1. Ti4Co3 [R-3]: optPBE-vdW magnetic moment 0.17 Bohr magnetons per atom
2. Mn₂Co₃NiAu₂N [Fmm2], -1.5% biaxial strain in the (001) plane: PBEsol+DMFT highest long-lived on-site d-electron moment in the paramagnetic (PM) phase 3.549 μB, maximum short-time (τ = 0) d-shell moment 3.716 μB
3. ZnInGaSe3Te [P1], -2.4% uniaxial strain along [100]: PBEsol+D3(BJ) harmonic mean of the directional hole effective masses 0.262 m0
4. MgZn₆S₆Se [R3m], at 1 GPa: PBEsol calculated energy band gap 1.61 eV
5. LaReIn5 [P4/mmm]: TM formation energy from the elements -0.12 eV per atom
6. Mg₃La₃IrPd₂ [P-62m]: PBEsol density of states N(E) averaged over approximately EF ± 0.2 eV 0.687 states/eV per atom
7. C₉H₅N [P-1], at 0.5 GPa: DSH (remark: doubtful: the k-mesh, or the interpolation on it, may be too coarse) calculated lowest direct band-gap energy E_dir 4.910 eV
8. TaNb₂Mo₃ [I4/mmm], I4/mmm order with 67% unlike pairs: PBEsol polycrystalline longitudinal elastic wave velocity vl 5.628 km/s, polycrystalline shear wave velocity 2.782 km/s, Debye temperature from elastic wave velocities 366.7 K
9. WTi₄ [C2/m]: EAM (force field) (remark: without LO-TO splitting) ω_max(Γ) 297 1/cm
10. La₂GaAl₂Pb [P-6m2], on the lattice of La2GaAl2Ge: r²SCAN density of states N(E) averaged over approximately EF ± 0.2 eV 0.373 states/eV per atom
11. SnS (tin monosulfide) [Pm-3m]: LDA density of states N(E) averaged over approximately EF ± 0.2 eV 0.510 states/eV per atom, average Fermi velocity 6.938 10⁵ m/s
12. Rh3Li2 [R-3m]: MACE-MPA-0 (machine-learned potential) Hill-averaged shear modulus GH 22.42 GPa, aggregate Young's modulus Y (VRH) 62.28 GPa, c11 212.1 GPa, c12 75.99 GPa, c13 35.13 GPa, c33 148.5 GPa
13. SnCd₂STe₂ [P-3m1], on the lattice of SnGe2STe2: r²SCAN mean nearest-neighbour (NN) spacing 2.915 Å, ⟨d⟩ from the Cd site to its 6 NNs 2.903 Å
14. α-tetrathiafulvalene (C₆H₄S₄), +1.5% biaxial strain in the (001) plane: HSE06+D3(BJ) calculated lowest direct band-gap energy E_dir 2.281 eV, harmonic mean of the directional hole effective masses 2.173 m0
15. C₄H₈N₁₀O₈ [P-1]: r2SCAN+D3(BJ) a 5.766 Å, b-axis length 7.298 Å, lattice parameter c 8.181 Å, crystallographic density Dx 1.897 g/cc, mean nearest-neighbour (NN) spacing 1.197 Å; vs experiment: a = 5.769, b = 7.321, c = 8.406 Å (single crystal, 296 K, single-crystal X-ray diffraction, on the paper's own axes)
16. Zn₂PbSe₄ [I-4]: PBE0 calculated energy band gap 1.43 eV
17. BeTiIrAl [F-43m]: HSE06 crystallographic density Dx 8.723 g/cc, mean nearest-neighbour (NN) spacing 2.575 Å, a 5.946 Å, ⟨d⟩ from the Be site to its 8 NNs 2.575 Å
18. CuAgB₂Se₄ [I-4], +0.5% biaxial strain in the (001) plane: r²SCAN strain energy per atom 0.261 meV per atom, average in-plane stress (tensile positive) 0.503 GPa
19. GaNbO₄ (gallium niobate) [C2/m], +1.5% biaxial strain in the (001) plane: PBEsol volume per atom 12.7 Å^3/atom; vs experiment: unstrained GaNbO4 (C2): volume 12.59 Å³/atom (diffraction)
20. HfNiSi₃ [P2/m]: PBEsol+DMFT calculated energy band gap 0.00 eV
21. Hf3SSeTe4 [P3m1], at 4 GPa: r²SCAN calculated energy band gap 0.00 eV
22. HoSe (holmium monoselenide) [I4/mmm]: PET-OMat-S (machine-learned potential) volume per atom 23.5 Å^3/atom; vs experiment: HoSe (Fm-3m): volume 22.74 Å³/atom (diffraction)
23. Mn₂NbTe₄ [C2/m]: r²SCAN magnetic moment 1.28 Bohr magnetons per atom
24. Y₃PdLi₂ [P4/mmm]: PBEsol optical reflectance for 589 nm light 53.00 %, refractive index at a wavelength of 589 nm 1.843, k at 589 nm 2.757, refractive index at a wavelength of 193 nm 1.085, k at 193 nm 1.720
25. CsRbNaYCl6 [F-43m], -2.4% biaxial strain in the (001) plane: PBEsol lowest q = 0 optical phonon frequency ν_opt (minus sign if imaginary) -51.92 1/cm, mean high-frequency relative permittivity 2.853, mean long-wavelength refractive index 1.689, birefringence (ne − no) -0.001
26. Co2AgS4 [Fd-3m]: vdW-DF-cx density of states N(E) averaged over approximately EF ± 0.4 eV 0.549 states/eV per atom
27. C₄H₂₀B₄I₂N₂O₆ [P-1], at 3 GPa: r2SCAN+D3(BJ) incompressibility 30 GPa
28. Zr₂C (dizirconium carbide) [P-3m1]: HSE06 density of states N(E) averaged over approximately EF ± 0.2 eV 0.414 states/eV per atom, average Fermi velocity 4.391 10⁵ m/s
29. KO₃Br [P2₁/m], on the lattice of KO3Cl: HSE06 calculated energy band gap 5.72 eV
30. rutile SnO2 [P42/mnm]: rigid-ion Morse (force field) volume per atom 12.0 Å^3/atom; vs experiment: volume 11.92 Å³/atom (diffraction)
31. BaHgIn [P63/mmc]: r²SCAN volume per atom 33.0 Å^3/atom
32. AsSb [Fm-3m]: r2SCAN+D3(BJ) formation energy from the elements 0.05 eV per atom